trigonal SrAs₂O₆ (P3̄1m, trigonal) by r2SCAN, without spin-orbit coupling, over all directions -> mean electron mass 0.48 electron masses
orthorhombic Cu₃Ba₂O₅ (Cmmm, orthorhombic) by HSE06 hybrid DFT -> free path beyond which half of the heat is carried at 300 K by the Boltzmann equation in HSE06 18.4 nm, share of the heat-carrying phonons' scattering that is by four-phonon collisions at 300 K by the Boltzmann equation in HSE06 6.8 %, share of the lattice thermal conductivity in HSE06 at 300 K that is left in grains of 50 nm 63.4 %
Ti4V3 (R-3m) by r2SCAN meta-GGA -> density 5.04 g/cm³, energy above competing phases 22 meV/atom, cohesive energy 4.67 eV/atom, states at Fermi level 0.98 per eV per atom
Sr2Cu2ZnO2S2 (I4/mmm) by HSEsol -> computed band gap 2.31 eV [experiment: band gap = 2.7 eV]
orthorhombic Ga₄Ca₃ (Immm, orthorhombic) by r2SCAN meta-GGA -> phonon-limited resistivity at 300 K along the best direction 30.00 μΩ cm
tetragonal Zn₂SiS₄ (I4̄, tetragonal) by HSE06 hybrid DFT -> computed least direct gap 3.97 eV, density 3.34 g/cm³, energy above competing phases 42 meV/atom
tetragonal CoFe₄Ge (P4/mmm, tetragonal) by DFT (PBEsol) -> largest atomic moment 2.69 μB, magnetisation 0.00 T, size of the spin polarisation at Fermi level 0.00 %, lead of parallel spins over the best other order -9 meV per magnetic atom
ThCr2Si2-type Ni₂KSe₂ by r2SCAN meta-GGA -> bulk modulus 44 GPa
zinkosite (zinc sulphate), (021) facet by r2SCAN meta-GGA -> surface energy 0.53 J/m²
cubic GaPt₇ (Fm3̄m, cubic) by r2SCAN meta-GGA -> volume 15.1 Å³ per atom
orthorhombic AlZn₂Sr₂ (Immm, orthorhombic) by r2SCAN meta-GGA -> ratio of the second-greatest to the greatest of the three principal plasma energies 0.85, share of sunlight that a flat surface absorbs 39 %, transmittance of daylight through a film 10 nm thick 32 %, plasmonic quality −ε1/ε2 at 633 nm 0.58, reflectance at 633 nm 63 %, contrast of the reflectance between polarisations at 633 nm 28 points
orthorhombic Zn₂CaO₃ (Cmc2₁, orthorhombic) by strained cells' stresses (r2SCAN) -> longitudinal modulus, as AMSET was given it 159 GPa